Au3CuSn4 in P-3m1
functional: rSCAN
calculated band gap: 0.00 eV

S2 Se1 Te1 V2 in P3m1, no. 156
functional: HSE06
calculated band gap: 0.00 eV

hR6-CaSi2
functional: PBE+D3(BJ)
calculated band gap: 0.00 eV
lab value: band gap = 0 eV (6-layer polytype, metallic, no gap)

Mg2 S1 Se1 in P-4m2, no. 115
functional: MS2
calculated band gap: 3.48 eV

cubic SrF2, -1.6% biaxial strain in the (110) plane
functional: PBE+D3(BJ)
calculated band gap: 6.99 eV

Zn2SSe in P-4m2, +1% biaxial strain in the (001) plane
functional: HSE06@PBE
calculated band gap: 2.49 eV

RbZn4As3 in P4/mmm, -1.6% uniaxial strain along [110]
functional: LDA
calculated band gap: 0.00 eV
lab value: unstrained RbZn4As3 (P4/mmm): band gap = 0.58 eV (polycrystal, Arrhenius fit of intrinsic resistivity above 595 K)

CHfSiO6 in P1, +2% biaxial strain in the (100) plane
functional: HSE06@PBE
calculated band gap: 6.68 eV

YNi2B2C in I4/mmm
functional: revPBE
calculated band gap: 0.00 eV
lab value: band gap = 0 eV (a metal, no gap)

In4 S3 Se1 in Pm, no. 6
functional: HSE03
remark: doubtful: the k-points may have missed a band edge, or a crossing of bands
calculated band gap: 1.37 eV

F6 Ir1 K2 in P-3m1, no. 164
functional: HSE03
calculated band gap: 1.60 eV

hexagonal WO3 in P6/mmm, no. 191, -1.6% uniaxial strain along [0001]
functional: HSE06@PBE
calculated band gap: 2.25 eV
lab value: WO3 (hexagonal, P6/mmm): optical gap = 3.17 eV (nanostructure, hydrothermal nanosheet film grown with 20% ethanol, UV-Vis Tauc plot)

PX-phase PbTiO3, +1.2% biaxial strain in the (001) plane
functional: r2SCAN
calculated band gap: 2.68 eV

Mo2 S1 Se3 in P-6m2, no. 187, -0.75% biaxial strain in the (0001) plane
functional: HSE06@PBE
calculated band gap: 0.85 eV

Mo2 W3 in C2/m, no. 12, -0.8% biaxial strain in the (001) plane
functional: r2SCAN
calculated band gap: 0.00 eV

Al1 As1 In1 P1 in Pmm2, no. 25
functional: HSE06@PBE
calculated band gap: 1.79 eV

2H-SiC in P63mc, +3% biaxial strain in the (0001) plane, other dimensions held
functional: HSE06
calculated band gap: 3.40 eV
lab value: unstrained SiC (2H, P63mc): band gap = 3.33 eV

cubic PbHfO3 in Pm-3m, started as Pmmm
functional: mBJ
calculated band gap: 3.57 eV
lab value: PbHfO3 (perovskite, Pbam): band gap = 3.4 eV (optical measurement)

O4 Si1 Sn1 in P21/c, no. 14
functional: PBE
calculated band gap: 2.11 eV

C2 Si1 Sn1 in P-4m2, no. 115, on the lattice of TiSiC2
functional: PBEsol
calculated band gap: 0.91 eV

Cr1 Mo2 N4 V1 in P-3m1, no. 164, -2.4% biaxial strain in the (0001) plane
functional: PBE
remark: doubtful
calculated band gap: 0.00 eV

S5 Ta1 V1 in Pm, no. 6, at 9 GPa
functional: LDA
calculated band gap: 0.00 eV

β-Sn-type InSb, -1% biaxial strain in the (001) plane
functional: PBEsol
calculated band gap: 0.00 eV
lab value: unstrained InSb (ZnS type, F-43m): band gap = 0.17 eV (298 K)

Al1 O4 Ta1 in Pc, no. 7
functional: HSE06@PBE
calculated band gap: 5.23 eV